DFT results

formula  symmetry  system  method  remark  result  experiment
C6H5FN2  P-1  at 3 GPa  rVV10  doubtful  m_e* 5.01 m₀  -
Mn5Co6Si  Immm  +4.5% biaxial strain in the (001) plane  r²SCAN  -  calculated energy band gap 0.00 eV  -
trirutile MgTa2O6  -  -  DD-RSH-CAM  -  calculated energy band gap 5.45 eV  band gap 4.28 eV (absorption edge in optical transmission)
Fe4AlSi3  P4/mmm  biaxial ε_∥ = -1.6%, (100) plane  GGA-PBEsol  -  reflectance at 589 nm 53.04 %; refractive index at 589 nm 3.321; optical extinction coefficient at a wavelength of 589 nm 3.101; refractive index at 193 nm 3.133; optical extinction coefficient at a wavelength of 193 nm 1.843  -
Ag2SnSe2Te  Cmc21  at 1.5 GPa  HSE  -  cell volume per atom 29.0 A^3/atom  -
Cu2MgGeTe4  I-4  -  r²SCAN  -  mass density 5.359 g/cm³; mean nearest-neighbour (NN) spacing 2.605 Å; a 6.101 Å; lattice constant c 12.23 Å; average Mg-site bond length (4 nearest neighbors) 2.767 Å  -
CrPSiO  Pmc21  moments alternating up-down-up-down  AM05  -  highest spin magnetic moment among all atomic sites 3.211 Bohr magnetons; energy relative to the ferromagnetically initialized state -199.1 meV per Cr atom  -
PbCuTiH6  F-43m  -  r²SCAN  -  calculated energy band gap 0.00 eV  -
Te  Pm-3m  at 1.5 GPa  LDA  -  calculated energy band gap 0.00 eV  Te (P3121) at ambient pressure: band gap 0.33 eV
ZrS  P4/nmm  -  GGA-PBEsol  -  cell volume per atom 17.3 A^3/atom  volume 19.88 Å³/atom (diffraction)
RbCuAg2Se2  C2/m  -  evGW0@r2SCAN  -  calculated energy band gap 2.80 eV  -
ordered InAl0.5Ga0.5Se3  P1  [001] axis strained uniaxially by +0.75%  GGA-PBEsol  -  calculated energy band gap 0.93 eV  -
MgAuB4  P6/mmm  -  mBEEF  -  heat of formation 0.24 eV/atom  -
ordered YSc0.5Al0.5N2  C2/m  [010] axis strained uniaxially by -1%  HSE  -  calculated energy band gap 1.28 eV  -
Pb3Ge3Si2  R3m  -  revTPSS  -  density of states within about 0.2 eV of the Fermi energy 0.296 states/eV per atom  -
Y2RuZnC  P4/mmm  biaxial ε_∥ = +1%, (100) plane  r2SCAN+rVV10+SOC  -  density of states within about 0.2 eV of the Fermi energy 0.270 states/eV per atom  -
NiO  R3m  -  r²SCAN  -  cell volume per atom 11.0 A^3/atom  NiO (Fm-3m): volume 9.08 Å³/atom (diffraction)
Ti8CoZn3  P4/mmm  sheared by +1.5% between the [110] and [001] axes  r²SCAN  -  density of states within about 0.4 eV of the Fermi energy 0.751 states/eV per atom; spin polarization near the Fermi level 1.69 %; highest spin magnetic moment among all atomic sites 1.219 Bohr magnetons; E(ε) − E(0) 1.260 meV atom⁻¹; shearing stress 1.690 GPa  -
InMnGaF6  P312  -  GGA-PBEsol  -  hole conductivity effective mass (directional harmonic mean) 3.207 m₀; highest spin magnetic moment among all atomic sites 4.550 Bohr magnetons; magnetocrystalline anisotropy energy E_MCA (positive favors an easy axis) 0.001 meV atom⁻¹; MAE per unit volume (positive for easy-axis anisotropy) 0.012 MJ/m³; μ_orb of the most magnetic element 0.001 Bohr magnetons  -
Y5N  R-3m  -  r²SCAN  -  density of states within about 0.2 eV of the Fermi energy 1.004 states/eV per atom; VRH shear modulus G 27.18 GPa; aggregate Young's modulus Y (VRH) 69.86 GPa; single-crystal elastic constant C11 112.9 GPa; single-crystal elastic constant C12 38.19 GPa; single-crystal elastic constant C13 17.26 GPa  -
GeH2ClI  Pna21  at 4 GPa  HSE06+D3  -  calculated minimum direct band gap 4.353 eV  -
CrCo4Ga3  Pmmm  -  GGA-PBEsol  -  density of states within about 0.2 eV of the Fermi energy 0.834 states/eV per atom; spin polarization near the Fermi level 67.61 %; highest spin magnetic moment among all atomic sites 1.690 Bohr magnetons  -
GdRhGa  P-62m  -  BEEF-vdW  -  calculated energy band gap 0.00 eV  -
ordered W0.5Mo0.5S0.5Se1.5  Pm  [010] axis strained uniaxially by +0.8%  rev-vdW-DF2  -  cell volume per atom 20.0 A^3/atom  -